Simulation summary

With PET-OMAD-S (machine-learned potential), we obtain for CaCu2Ga [R-3m, No. 166] a C44 of 14.47 GPa, a Poisson's ratio from the Hill-averaged bulk and shear moduli of 0.284, an aggregate compressional wave velocity V_P of 4.266 km s⁻¹, a v_t (polycrystal) of 2.344 km s⁻¹ and an elastic-constant Debye temperature T_D of 294.5 K.
With PET-MAD-S 1.6 (machine-learned potential), we obtain for Ti2WP2 [P4/mbm] (on the lattice of Ti2WB2) a C44 of 239.7 GPa, a Poisson's ratio from the Hill-averaged bulk and shear moduli of 0.289, an aggregate compressional wave velocity V_P of 8.461 km s⁻¹, a v_t (polycrystal) of 4.612 km s⁻¹ and an elastic-constant Debye temperature T_D of 677.8 K.
Calculations on BaPbSeTe [R3m, No. 160] with PET-MAD-S 1.6 (machine-learned potential) yield a C44 of 30.93 GPa, a Poisson's ratio from the Hill-averaged bulk and shear moduli of 0.272, an aggregate compressional wave velocity V_P of 3.218 km s⁻¹, a v_t (polycrystal) of 1.801 km s⁻¹ and an elastic-constant Debye temperature T_D of 180.9 K.
Calculations on Cs3WO8 [I-42m] with PET-OMat-S (machine-learned potential) yield a C44 of 7.92 GPa, a Poisson's ratio from the Hill-averaged bulk and shear moduli of 0.303, an aggregate compressional wave velocity V_P of 2.752 km s⁻¹, a v_t (polycrystal) of 1.462 km s⁻¹ and an elastic-constant Debye temperature T_D of 179.4 K.
With PET-OMat-S (machine-learned potential), we obtain for Ru4Pt3 [I4/mmm, No. 139] a C44 of 129.8 GPa, a Poisson's ratio from the Hill-averaged bulk and shear moduli of 0.289, an aggregate compressional wave velocity V_P of 5.208 km s⁻¹, a v_t (polycrystal) of 2.838 km s⁻¹ and an elastic-constant Debye temperature T_D of 386.0 K.
With EAM (force field), we obtain for CoAl6 [R-3m, No. 166] a C44 of 29.63 GPa, a Poisson's ratio from the Hill-averaged bulk and shear moduli of 0.314, an aggregate compressional wave velocity V_P of 5.968 km s⁻¹, a v_t (polycrystal) of 3.107 km s⁻¹ and an elastic-constant Debye temperature T_D of 412.5 K.
Calculations on WPdTe3Se [P3m1, No. 156] with PET-OMAD-S (machine-learned potential) yield a C44 of 18.03 GPa, a Poisson's ratio from the Hill-averaged bulk and shear moduli of 0.365, an aggregate compressional wave velocity V_P of 2.943 km s⁻¹, a v_t (polycrystal) of 1.357 km s⁻¹ and an elastic-constant Debye temperature T_D of 159.2 K.
With PET-MAD-S 1.6 (machine-learned potential), we obtain for B2AsSb [R3m, No. 160] a C44 of 88.68 GPa, a Poisson's ratio from the Hill-averaged bulk and shear moduli of 0.179, a calculated Vickers hardness (empirical relation) of 14.52 GPa, an aggregate compressional wave velocity V_P of 6.565 km s⁻¹, a v_t (polycrystal) of 4.106 km s⁻¹ and an elastic-constant Debye temperature T_D of 535.6 K.
Calculations on HfZn3Ga3 [R-3m, No. 166] with PET-MAD-S 1.6 (machine-learned potential) yield a C44 of 36.85 GPa, a Poisson's ratio from the Hill-averaged bulk and shear moduli of 0.264, an aggregate compressional wave velocity V_P of 4.337 km s⁻¹, a v_t (polycrystal) of 2.457 km s⁻¹ and an elastic-constant Debye temperature T_D of 311.4 K.
With PET-OMAD-S (machine-learned potential), we obtain for MgHgCdSe3 [P3m1] a C44 of 11.52 GPa, a Poisson's ratio from the Hill-averaged bulk and shear moduli of 0.375, an aggregate compressional wave velocity V_P of 3.397 km s⁻¹, a v_t (polycrystal) of 1.520 km s⁻¹ and an elastic-constant Debye temperature T_D of 168.7 K.
Calculations on Rh2CoAl4 [P4/mmm, No. 123] with MACE-MPA-0 (machine-learned potential) yield a C44 of 83.02 GPa, a Poisson's ratio from the Hill-averaged bulk and shear moduli of 0.288, an aggregate compressional wave velocity V_P of 6.502 km s⁻¹, a v_t (polycrystal) of 3.548 km s⁻¹ and an elastic-constant Debye temperature T_D of 484.0 K.
Calculations on Co2CuAl [P4/mmm, No. 123] with EAM (force field) yield a C44 of 57.19 GPa, a Poisson's ratio from the Hill-averaged bulk and shear moduli of 0.322, an aggregate compressional wave velocity V_P of 4.434 km s⁻¹, a v_t (polycrystal) of 2.274 km s⁻¹ and an elastic-constant Debye temperature T_D of 326.0 K.
With PET-MAD-S 1.6 (machine-learned potential), we obtain for Ba4SrTe5 [R-3m, No. 166] a C44 of 25.57 GPa, a Poisson's ratio from the Hill-averaged bulk and shear moduli of 0.250, an aggregate compressional wave velocity V_P of 3.352 km s⁻¹, a v_t (polycrystal) of 1.935 km s⁻¹ and an elastic-constant Debye temperature T_D of 183.5 K.
Calculations on FeAlSn [I4mm, No. 107] (at the lattice parameters of FeAlGe) with SevenNet-0 (machine-learned potential) yield a C44 of 58.21 GPa, a Poisson's ratio from the Hill-averaged bulk and shear moduli of 0.418, an aggregate compressional wave velocity V_P of 6.748 km s⁻¹, a v_t (polycrystal) of 2.528 km s⁻¹ and an elastic-constant Debye temperature T_D of 363.0 K.
Calculations on Cs2LuInI6 [P4/mmm, No. 123] with MACE-MPA-0 (machine-learned potential) yield a C44 of 3.56 GPa, a Poisson's ratio from the Hill-averaged bulk and shear moduli of 0.216, an aggregate compressional wave velocity V_P of 2.052 km s⁻¹, a v_t (polycrystal) of 1.236 km s⁻¹ and an elastic-constant Debye temperature T_D of 110.8 K.
Calculations on Pt4Au3 [R3, No. 146] with PET-OMAD-S (machine-learned potential) yield a C44 of 31.12 GPa, a Poisson's ratio from the Hill-averaged bulk and shear moduli of 0.428, an aggregate compressional wave velocity V_P of 3.590 km s⁻¹, a v_t (polycrystal) of 1.272 km s⁻¹ and an elastic-constant Debye temperature T_D of 171.6 K.
With PET-MAD-S 1.6+D3(BJ) (machine-learned potential), we obtain for Cd2Hg4S3Se3 [P3m1, No. 156] a C44 of 11.41 GPa, a Poisson's ratio from the Hill-averaged bulk and shear moduli of 0.383, an aggregate compressional wave velocity V_P of 3.203 km s⁻¹, a v_t (polycrystal) of 1.397 km s⁻¹ and an elastic-constant Debye temperature T_D of 156.2 K.
With MACE-MPA-0 (machine-learned potential), we obtain for BaAu2Si [R3m, No. 160] a C44 of 16.49 GPa, a Poisson's ratio from the Hill-averaged bulk and shear moduli of 0.404, an aggregate compressional wave velocity V_P of 2.886 km s⁻¹, a v_t (polycrystal) of 1.160 km s⁻¹ and an elastic-constant Debye temperature T_D of 132.2 K.
With DFT-PBEsol, we obtain for W2IrPtNi2 [P4mm, No. 99] (at the lattice parameters of W2CoPtNi2) a C44 of 197.2 GPa, a Poisson's ratio from the Hill-averaged bulk and shear moduli of 0.327, an aggregate compressional wave velocity V_P of 5.465 km s⁻¹, a v_t (polycrystal) of 2.769 km s⁻¹ and an elastic-constant Debye temperature T_D of 394.3 K.
With PET-OMat-S (machine-learned potential), we obtain for RbCoO2 [P63/mmc, No. 194] a C44 of 52.18 GPa, a Poisson's ratio from the Hill-averaged bulk and shear moduli of 0.179, an aggregate compressional wave velocity V_P of 6.077 km s⁻¹, a v_t (polycrystal) of 3.801 km s⁻¹ and an elastic-constant Debye temperature T_D of 538.0 K.
Calculations on Ti3Si [Fm-3m, No. 225] with hybrid DFT (HSE06) yield a C44 of 86.95 GPa, a largest local spin magnetic moment μ_spin of 1.512 μ_B, a Poisson's ratio from the Hill-averaged bulk and shear moduli of 0.313, an aggregate compressional wave velocity V_P of 6.889 km s⁻¹, a v_t (polycrystal) of 3.592 km s⁻¹ and an elastic-constant Debye temperature T_D of 480.9 K.
Calculations on Co5Al [P4/mmm, No. 123] with EAM (force field) (remark: doubtful: it relaxed to a cell whose proportions differ from the given one's by over 8%) yield a C44 of 74.50 GPa, a Poisson's ratio from the Hill-averaged bulk and shear moduli of 0.334, an aggregate compressional wave velocity V_P of 5.032 km s⁻¹, a v_t (polycrystal) of 2.515 km s⁻¹ and an elastic-constant Debye temperature T_D of 367.2 K.
With MACE-MPA-0 (machine-learned potential), we obtain for Ca2AgPt3 [R-3m, No. 166] a C44 of 33.79 GPa, a Poisson's ratio from the Hill-averaged bulk and shear moduli of 0.310, an aggregate compressional wave velocity V_P of 3.787 km s⁻¹, a v_t (polycrystal) of 1.988 km s⁻¹ and an elastic-constant Debye temperature T_D of 245.1 K.
Calculations on Ti4CoAg3 [P4/mmm, No. 123] with PET-OMat-S (machine-learned potential) yield a C44 of 48.04 GPa, a Poisson's ratio from the Hill-averaged bulk and shear moduli of 0.375, an aggregate compressional wave velocity V_P of 4.553 km s⁻¹, a v_t (polycrystal) of 2.038 km s⁻¹ and an elastic-constant Debye temperature T_D of 270.5 K.
With MACE-MPA-0 (machine-learned potential), we obtain for Ni2Ir2GeSi [P4/mmm, No. 123] a C44 of 40.36 GPa, a Poisson's ratio from the Hill-averaged bulk and shear moduli of 0.358, an aggregate compressional wave velocity V_P of 4.743 km s⁻¹, a v_t (polycrystal) of 2.229 km s⁻¹ and an elastic-constant Debye temperature T_D of 306.2 K.
Measurements on Li (Im-3m) find a C44 of 8.8 GPa (298 K, EBSD-coupled nanoindentation) and a Poisson's ratio of 0.36 (bcc, 298 K). Calculations on Li (lithium) [Im-3m, No. 229] with DFT (LDA) yield a C44 of 14.16 GPa and a Poisson's ratio from the Hill-averaged bulk and shear moduli of 0.356.
Calculations on NbTi4Mo5 [P4/mmm, No. 123] with PET-OMat-S (machine-learned potential) yield a C44 of 1.08 GPa and a Poisson's ratio from the Hill-averaged bulk and shear moduli of 0.475.
Calculations on YRu2Cu3 [P6/mmm, No. 191] with PET-OMat-S (machine-learned potential) yield a C44 of 60.84 GPa, a Poisson's ratio from the Hill-averaged bulk and shear moduli of 0.347, an aggregate compressional wave velocity V_P of 4.808 km s⁻¹, a v_t (polycrystal) of 2.330 km s⁻¹ and an elastic-constant Debye temperature T_D of 312.6 K.
Calculations on SrIn6Zn4 [P-6m2, No. 187] with MACE-MPA-0 (machine-learned potential) yield a C44 of 8.88 GPa, a Poisson's ratio from the Hill-averaged bulk and shear moduli of 0.403, an aggregate compressional wave velocity V_P of 2.701 km s⁻¹, a v_t (polycrystal) of 1.089 km s⁻¹ and an elastic-constant Debye temperature T_D of 127.7 K.
With MACE-MPA-0 (machine-learned potential), we obtain for CoPd2Ni4 [R3m, No. 160] a C44 of 78.79 GPa, a Poisson's ratio from the Hill-averaged bulk and shear moduli of 0.307, an aggregate compressional wave velocity V_P of 5.659 km s⁻¹, a v_t (polycrystal) of 2.988 km s⁻¹ and an elastic-constant Debye temperature T_D of 429.5 K.
With SevenNet-l3i5 (machine-learned potential), we obtain for InGeO3 [P-31m] a C44 of 24.63 GPa, a Poisson's ratio from the Hill-averaged bulk and shear moduli of 0.319, an aggregate compressional wave velocity V_P of 5.215 km s⁻¹, a v_t (polycrystal) of 2.688 km s⁻¹ and an elastic-constant Debye temperature T_D of 361.8 K.
With SevenNet-0 (machine-learned potential), we obtain for VMoPt8 [P4/m] a C44 of 83.61 GPa, a Poisson's ratio from the Hill-averaged bulk and shear moduli of 0.403, an aggregate compressional wave velocity V_P of 4.236 km s⁻¹, a v_t (polycrystal) of 1.707 km s⁻¹ and an elastic-constant Debye temperature T_D of 231.4 K.